First-principles data

With PBE+U, we obtain for Cs3CoGe2O7 (C2/c) a net magnetic moment of 0.3 μB/atom.
With DFT-PBE, we obtain for Co2FeZn (P4/mmm) a net magnetic moment of 1.3 μB/atom.
With DFT-PBE, we obtain for τ-Ni20Al3B6 a net magnetic moment of 0.0 μB/atom.
With SCAN, we obtain for Fe2PtNi (P3m1) (at the lattice parameters of Ru2PtNi) a net magnetic moment of 1.8 μB/atom.
With DFT (r2SCAN), we obtain for manganese monoarsenide (P63/mmc) a net magnetic moment of 1.8 μB/atom. As measured, MnAs (P63/mmc) has a saturation moment per atom of 1.7 μB (NiAs type, extrapolated to 0 K, magnetization).
With DFT-PBEsol, we obtain for CoFe (R-3m) a net magnetic moment of 2.0 μB/atom. When CoFe (Pm-3m) is measured, the saturation moment per atom is 2.5 μB (0 K).
Calculations on InMnF4 (P-43m) with LDA+U (remark: not the ground state) yield a net magnetic moment of 0.7 μB/atom.
With DFT (LDA), we obtain for VSSe (P3m1) (at the lattice parameters of SnSSe) a net magnetic moment of 0.4 μB/atom.
With DFT-PBEsol, we obtain for Mn2Se3 (R-3) a net magnetic moment of 0.0 μB/atom.
With DFT (r2SCAN), we obtain for Mn4Sn2O9F2 (C2/m) a net magnetic moment of 0.7 μB/atom.
With DFT-PBE, we obtain for Pb2ZrRuO6 (P4/mmm) a net magnetic moment of 0.2 μB/atom.
Calculations on Co2TlS2 (I4/mmm) with DFT (LDA) yield a net magnetic moment of 0.3 μB/atom. In the lab, Co2TlS2 (I4/mmm) shows a net moment of 0.328 μB/atom (from the saturation magnetisation).
Calculations on iron(III) oxychloride (P2/c) ([100] axis strained uniaxially by -1%) with DFT (LDA) yield a net magnetic moment of 0.0 μB/atom.
Calculations on Fe2OS (P-6m2) (at p = 10 GPa) with optB88-vdW yield a net magnetic moment of 0.7 μB/atom.
With PBE+U, we obtain for MgV2O4 (I41/a) a net magnetic moment of 0.6 μB/atom.
Calculations on VSeTe (P-6m2) (P-6m2 order with 5% unlike pairs) with PBE+D3(BJ) yield a net magnetic moment of 0.3 μB/atom.
With rSCAN, we obtain for MnFePtCo (Pmmm) (+1% (100) biaxial strain) (remark: doubtful: it relaxed to a cell whose proportions differ from the given one's by over 8%) a net magnetic moment of 0.0 μB/atom.
With DFT (r2SCAN), we obtain for Co4NiGe (P-6m2) (at 5 GPa) a net magnetic moment of 1.1 μB/atom.
With WC, we obtain for rutile-type iron difluoride a net magnetic moment of 0.0 μB/atom. Experiment gives FeF2 (amorphous) a saturation moment per atom of 1.3 μB (film, approximate; saturated at high field, below 21 K, magnetization).
With DFT (r2SCAN), we obtain for Cs4CaMn3F12 (R-3m) a net magnetic moment of 0.2 μB/atom.
Calculations on rock salt gadolinium(III) nitride (-1% (110) biaxial strain) with r²SCAN+D3(BJ) yield a net magnetic moment of 3.5 μB/atom. Experiment gives unstrained GdN (Fm-3m) a saturation moment per atom of 3.3 μB (0 K).
Calculations on CuMnO2 (P-1) (at 5 GPa) with hybrid DFT (HSE06) yield a net magnetic moment of 0.0 μB/atom.
Calculations on MoReTe4 (P-6m2) (at 3 GPa) with DFT-PBEsol yield a net magnetic moment of 0.0 μB/atom.
With LAK, we obtain for MoVS2Se2 (P3m1) a net magnetic moment of 0.2 μB/atom.